compound	space group	case	theory	remark	result	observed
ordered W0.5Mo0.5Se2	P-6m2	Ga(W) defect, 1 in 4	HISS	-	calculated E_gap (HOMO-LUMO) 0.286 eV; largest atomic spin magnetic moment 0.585 μ_B	-
BaRhBiO6	P312	neutral Ba interstitial, 27-atom cell, from the pure elements	vdW-DF2	doubtful: it includes the strain energy of another functional's geometry	defect formation enthalpy ΔH_f -4.08 eV	-
SrAu4ZnIn	I-4m2	neutral Au(In) defect, 28-atom cell, from the pure elements	MACE-MPA-0 (machine-learned potential)	-	defect formation enthalpy ΔH_f 0.11 eV	-
TmFe4Si2	P42/mnm	-	PBEsol+DMFT	4f levels left out	calculated band gap 0.00 eV	-
B20 RuGe	-	-	DFT-PBEsol	doubtful: the gap is so narrow that the bands may be crossed or inverted	calculated band gap 0.14 eV	band gap = 0.15 eV (B20 cubic, ceramic, electrical resistivity)
ordered K0.5Rb0.5CdF3	Fm-3m	-	r²SCAN+D3(BJ)	-	ΔH_f -2.70 eV/atom	-
Ti5Sn	-	(100) slab, about 8 Å thick, with Zr for the outermost Ti	DFT (r2SCAN)	-	electron work function 4.10 eV	-
TiMoGe4	F222	-	vdW-DF3-opt1	-	average DOS within approximately ±0.4 eV of the Fermi level 0.485 states/eV per atom	-
ordered ZnSnP0.5Sb1.5	C2	-	DFT (r2SCAN)	doubtful: it includes the strain energy of another functional's geometry	ΔH_f -0.13 eV/atom	-
Sr3Cu2Ge3	Cmcm	(110)-oriented surface, 7.9 Å film	hybrid DFT (HSE06)	doubtful: it includes the strain energy of another functional's geometry	E_surf 0.85 J/m2	-
Ti2IrCo2PtAl2	P-4m2	-	DFT-PBEsol	-	B_0 203 GPa	-
RuCo2Ni2	C2/m	(100)-oriented surface, 7.2 Å film	optPBE-vdW	doubtful: it includes the strain energy of another functional's geometry	E_surf 2.40 J/m2	-
yttrium fluoroselenide	Pnma	neutral V(Se) defect, 24-atom cell, from the pure elements	DFT (r2SCAN)	doubtful: it includes the strain energy of another functional's geometry	defect formation enthalpy ΔH_f 4.84 eV	-
ordered In0.2Ga0.8P0.4Sb0.6	R3m	-	r²SCAN+D3(BJ)-ATM+SOC	-	average DOS within approximately ±0.2 eV of the Fermi level 0.018 states/eV per atom	-
Y4InSnC2	P-6m2	neutral In(i) defect, 32-atom cell, from the pure elements	r²SCAN+rVV10+SOC	doubtful: it includes the strain energy of another functional's geometry	defect formation enthalpy ΔH_f -0.92 eV	-
NaSrLaBr6	P3	neutral Na(i) defect, 27-atom cell, from the pure elements	DFT-PBEsol	-	defect formation enthalpy ΔH_f 0.57 eV	-
HfAu5	C2/m	(010) surface, 7.9 Å film	DFT (r2SCAN)	doubtful	average DOS within approximately ±0.2 eV of the Fermi level 0.434 states/eV per atom	-
Nb3WMo2	Cm	(010)-oriented surface, 4.8 Å film	BEEF-vdW	doubtful: it includes the strain energy of another functional's geometry	E_surf 3.13 J/m2	-
ordered Ba0.25Sr0.75Po	Pm-3m	-	WC	doubtful: it includes the strain energy of another functional's geometry	BaPo–SrPo mixing energy (Fm-3m endmembers as reference) 13.70 meV atom⁻¹	-
Mo4S2Te3Se3	Pm	-	rev-vdW-DF2	-	calculated band gap 0.59 eV	-
cadmium gallate	P-42m	neutral V(O) defect, 28-atom cell, from the pure elements	MS-B86bl	doubtful: it includes the strain energy of another functional's geometry	defect formation enthalpy ΔH_f 3.47 eV	-
IrCo2AgAl4	R-3m	(11-20)-oriented surface, 4.2 Å film	DFT (r2SCAN)	-	average DOS within approximately ±0.2 eV of the Fermi level 0.738 states/eV per atom	-
Na2BeGeCl6	R3	-	hybrid DFT (HSE06)	-	ΔH_f -1.45 eV/atom	-
ordered Hf0.5Ti0.5I3	P-31m	-	rVV10	-	average DOS within approximately ±0.4 eV of the Fermi level 0.502 states/eV per atom; spin polarisation near the Fermi level 60.24 %; largest atomic spin magnetic moment 0.774 μ_B	-
Co2AgCu2Al5	Cm	(010) surface, 6.0 Å film	HSE12s	-	average DOS within approximately ±0.2 eV of the Fermi level 0.332 states/eV per atom	-
TaTi3C4	Cmmm	neutral C vacancy (next to 1 Ta and 5 Ti), 48-atom cell	DFT (r2SCAN)	-	average DOS within approximately ±0.4 eV of the Fermi level 0.224 states/eV per atom	-
GaAlNP	P-4m2	Sn(Al) defect, 1 in 8	DFT-PBEsol	-	substitutional energy 1.97 eV	-
B3P2Sb	Imm2	Ga(B) defect (next to 3 P and 1 Sb), 1 in 27	OFR2	doubtful: it includes the strain energy of another functional's geometry	substitutional energy 0.96 eV	-
Hf2Cu3Ga	Fmmm	-	N12	-	average DOS within approximately ±0.4 eV of the Fermi level 0.709 states/eV per atom	-
Hf3Zr3CN5	P3m1	neutral V(Hf) defect (site 1 of 3), 36-atom cell, from the pure elements	hybrid DFT (HSE06)	doubtful: it includes the strain energy of another functional's geometry	defect formation enthalpy ΔH_f 3.05 eV	-
TaRhCuGa	F-43m	neutral Ga(Rh) defect, 32-atom cell	hybrid DFT (HSE06)	-	calculated largest gap near E_F 0.229 eV; calculated E_gap (HOMO-LUMO) 0.000 eV	-
Gd2S3-type yttrium oxide	Pnma	(001)-oriented surface, 12.8 Å film	DFT-PBEsol	-	conduction band minimum below the vacuum level 1.57 eV	Y2O3 (Ia-3): electron affinity = 1.84 eV